First-principles data

At the r2SCAN, of the electrons alone level, Tl<sub>2</sub>SiF<sub>6</sub> (space group Fm-3m) shows a refractive index of 1.615 and a birefringence of 0.000. Experimentally, it has a refractive index of 1.546 (powder, at 589 nm, grain immersion in white light).
According to DFT (PBE), γ-Be<sub>2</sub>(BO<sub>3</sub>)F has a net magnetic moment of 0.0 μB/atom.
According to r2SCAN+U+rVV10, MnScTiO<sub>4</sub> (space group C2/m) has a formation energy of -3.1 eV/atom.
At the HSE06 hybrid DFT level, Ba<sub>2</sub>FeO<sub>3</sub> (space group Immm) shows a largest atomic moment of 3.40 μB, a magnetisation of 0.00 T and a lead of parallel spins over the best other order of -73 meV per magnetic atom.
According to r2SCAN+U, LiU2O6 (space group R3) has a volume of 14 Å³/atom.
According to DFT (PBE), monoclinic Cr<sub>3</sub>S<sub>4</sub> has a largest atomic moment of 2.83 μB, a magnetisation of 0.00 T, a size of the spin polarisation at Fermi level of 0.0 % and a lead of parallel spins over the best other order of -104 meV per magnetic atom. In experiments on it, the ordered moment is 2.3 μB (monoclinic, for Cr, neutron diffraction).
According to r2SCAN+rVV10, CsRb<sub>2</sub>Au<sub>3</sub>Bi<sub>2</sub> (space group R-3m) has a volume of 34 Å³/atom.
At the r2SCAN meta-GGA level, Li<sub>3</sub>TiAg<sub>4</sub> (space group P4/nmm) shows a volume of 17 Å³/atom.